Q: What does r2SCAN+rVV10 give for TcAg₂Cl₆ (space group P3̄1m)?
A: The maximum local moment m_max is 2.02 μ_B, the magnetisation μ_0M is 0.00 T and the FM stabilisation energy against the most favourable competing order is -2 meV per magnetic atom.

Q: What does r2SCAN+U give for CoHfB₂O₆ (space group R3̄)?
A: The maximum local moment m_max is 2.66 μ_B, the magnetisation μ_0M is 0.00 T and the FM stabilisation energy against the most favourable competing order is -1 meV per magnetic atom.

Q: What does r2SCAN+rVV10 give for Ni₂La₂CsSe₂ (space group R3̄m)?
A: The maximum local moment m_max is 0.15 μ_B, the magnetisation μ_0M is 0.00 T, the Fermi-level spin polarization magnitude is 0.0 % and the FM stabilisation energy against the most favourable competing order is 0.0 meV per magnetic atom.

Q: What does DFT (r2SCAN) give for Ag₂Cs₂F₁₃ (space group P1̄)?
A: The maximum local moment m_max is 0.76 μ_B, the magnetisation μ_0M is 0.04 T and the FM stabilisation energy against the most favourable competing order is 0.0 meV per magnetic atom.

Task: estimate the PBE+U result for VCr₂F₆ (space group C2).
Answer: maximum local moment m_max 3.12 μ_B, magnetisation μ_0M 0.48 T and FM stabilisation energy against the most favourable competing order -20 meV per magnetic atom

Q: What does r2SCAN+U give for MoGaO₃ (space group R3c)?
A: The maximum local moment m_max is 1.79 μ_B, the magnetisation μ_0M is 0.64 T and the FM stabilisation energy against the most favourable competing order is 1 meV per magnetic atom.

Task: estimate the DFT (r2SCAN) result for CuPtTi₂ (space group I4/mmm).
Answer: maximum local moment m_max 0.62 μ_B, magnetisation μ_0M 0.00 T, Fermi-level spin polarization magnitude 0.0 % and FM stabilisation energy against the most favourable competing order -6 meV per magnetic atom

Q: What does PBE+U give for O'3-MnNaO₂?
A: The maximum local moment m_max is 3.37 μ_B, the magnetisation μ_0M is 0.00 T and the FM stabilisation energy against the most favourable competing order is -39 meV per magnetic atom.
In experiments on MnNaO2 (C2/m), the ordered moment is 2.92 μB (for Mn).

Task: estimate the DFT (r2SCAN) result for GdRh6Zn3 (space group P6/mmm).
Answer: maximum local moment m_max 7.07 μ_B, magnetisation μ_0M 0.39 T, Fermi-level spin polarization magnitude 46 % and FM stabilisation energy against the most favourable competing order 14 meV per magnetic atom

Q: What does r2SCAN+U+rVV10 give for MoMnI₆ (space group P312)?
A: The maximum local moment m_max is 4.48 μ_B, the magnetisation μ_0M is 0.29 T, the Fermi-level spin polarization magnitude is 100 % and the FM stabilisation energy against the most favourable competing order is 38 meV per magnetic atom.

Q: What does DFT (r2SCAN) give for Cr₃KS₃ (space group P6₃/m)?
A: The maximum local moment m_max is 3.05 μ_B, the magnetisation μ_0M is 0.00 T and the FM stabilisation energy against the most favourable competing order is -353 meV per magnetic atom.

Task: estimate the r2SCAN+U+rVV10 result for PdMnK₂Br₆ (space group P2₁/c).
Answer: maximum local moment m_max 4.52 μ_B, magnetisation μ_0M 0.00 T and FM stabilisation energy against the most favourable competing order -11 meV per magnetic atom

Q: What does DFT (PBE) give for CoYC (space group P4₂/mmc)?
A: The maximum local moment m_max is 0.69 μ_B, the magnetisation μ_0M is 0.00 T, the Fermi-level spin polarization magnitude is 0.0 % and the FM stabilisation energy against the most favourable competing order is -10 meV per magnetic atom.

Task: estimate the DFT (PBE) result for Gd₂EuO₄ (space group Cmcm).
Answer: maximum local moment m_max 6.75 μ_B, magnetisation μ_0M 0.00 T and Fermi-level spin polarization magnitude 0.0 %
Experiment gives Gd2EuO4 (Pnma) a saturation moment per atom of 3 μB (powder, in a saturating field, DC magnetization down to 2 K).

Q: What does r2SCAN+U give for CrLi₂O₂F (space group P3̄m1)?
A: The maximum local moment m_max is 2.41 μ_B, the magnetisation μ_0M is 0.00 T and the FM stabilisation energy against the most favourable competing order is -53 meV per magnetic atom.

Task: estimate the DFT (r2SCAN) result for RuLuCa₂O₆ (space group Pna2₁).
Answer: maximum local moment m_max 1.49 μ_B, magnetisation μ_0M 0.00 T and FM stabilisation energy against the most favourable competing order -54 meV per magnetic atom

Q: What does r2SCAN+rVV10 give for V₂TiCrO₆ (space group R3)?
A: The maximum local moment m_max is 2.34 μ_B and the magnetisation μ_0M is 0.00 T.

Task: estimate the r2SCAN+U result for FeCdO₃ (space group P1̄).
Answer: maximum local moment m_max 3.30 μ_B, magnetisation μ_0M 0.00 T and FM stabilisation energy against the most favourable competing order -57.3 meV per magnetic atom

Task: estimate the DFT (r2SCAN) result for Cr3GaN (space group P-4m2).
Answer: maximum local moment m_max 2.43 μ_B, magnetisation μ_0M 0.00 T, Fermi-level spin polarization magnitude 0.0 % and FM stabilisation energy against the most favourable competing order -235 meV per magnetic atom

Task: estimate the DFT (PBE) result for NaIr3O4 (space group Pm-3n).
Answer: maximum local moment m_max 0.23 μ_B, magnetisation μ_0M 0.16 T, Fermi-level spin polarization magnitude 38 % and FM stabilisation energy against the most favourable competing order 3.2 meV per magnetic atom

Task: estimate the DFT (PBE) result for Ni7Zn2Te (space group P4/nmm).
Answer: maximum local moment m_max 0.54 μ_B, magnetisation μ_0M 0.13 T, Fermi-level spin polarization magnitude 44 % and FM stabilisation energy against the most favourable competing order 0.0 meV per magnetic atom

Task: estimate the DFT (r2SCAN) result for InCuF₆ (space group R3̄).
Answer: maximum local moment m_max 1.24 μ_B, magnetisation μ_0M 0.00 T and FM stabilisation energy against the most favourable competing order -4 meV per magnetic atom

Q: What does DFT (r2SCAN) give for Fe₄BP (space group Pmc2₁)?
A: The maximum local moment m_max is 2.70 μ_B, the magnetisation μ_0M is 1.57 T, the Fermi-level spin polarization magnitude is 76 % and the FM stabilisation energy against the most favourable competing order is 21.5 meV per magnetic atom.

Q: What does DFT (r2SCAN) give for Ba2Ni2Cl (space group P-6m2) (remark: the magnetic order is undecided)?
A: The maximum local moment m_max is 0.39 μ_B, the magnetisation μ_0M is 0.05 T, the Fermi-level spin polarization magnitude is 19 % and the FM stabilisation energy against the most favourable competing order is 0.0 meV per magnetic atom.

Task: estimate the r2SCAN+U result for CrSr₂F₆ (space group I4/mmm).
Answer: maximum local moment m_max 3.06 μ_B, magnetisation μ_0M 0.00 T and FM stabilisation energy against the most favourable competing order -18.4 meV per magnetic atom

Q: What does DFT (PBE) give for CsCr2NS2 (space group Pmm2)?
A: The maximum local moment m_max is 1.95 μ_B, the magnetisation μ_0M is 0.00 T and the FM stabilisation energy against the most favourable competing order is -124 meV per magnetic atom.

Task: estimate the DFT (PBE) result for GaGd₃S₆ (space group P2₁/c).
Answer: maximum local moment m_max 6.89 μ_B, magnetisation μ_0M 0.36 T and FM stabilisation energy against the most favourable competing order -4 meV per magnetic atom

Q: What does DFT (PBE) give for Mo₂Hf₂U (space group R3̄m)?
A: The maximum local moment m_max is 0.24 μ_B, the magnetisation μ_0M is 0.03 T, the Fermi-level spin polarization magnitude is 17 % and the FM stabilisation energy against the most favourable competing order is 0.0 meV per magnetic atom.

Q: What does DFT (r2SCAN) give for MoFeRa₂O₆ (space group I4/mmm) (remark: the magnetic order is undecided)?
A: The maximum local moment m_max is 3.63 μ_B, the magnetisation μ_0M is 0.34 T, the Fermi-level spin polarization magnitude is 100 % and the FM stabilisation energy against the most favourable competing order is 1 meV per magnetic atom.

Task: estimate the DFT (r2SCAN) result for Mn₂ThB₂ (space group I4/mmm) (remark: the magnetic order is undecided).
Answer: maximum local moment m_max 1.94 μ_B, magnetisation μ_0M 0.65 T, Fermi-level spin polarization magnitude 42 % and FM stabilisation energy against the most favourable competing order 4.9 meV per magnetic atom

Q: What does DFT (r2SCAN) give for ZnFe₂Na₄P₄ (space group I4̄2m)?
A: The maximum local moment m_max is 3.14 μ_B, the magnetisation μ_0M is 0.00 T and the FM stabilisation energy against the most favourable competing order is -424 meV per magnetic atom.

Task: estimate the r2SCAN+U result for CoK₃O₃Br (space group P6₃/m) (remark: the magnetic order is undecided).
Answer: maximum local moment m_max 0.99 μ_B, magnetisation μ_0M 0.07 T and FM stabilisation energy against the most favourable competing order 0.0 meV per magnetic atom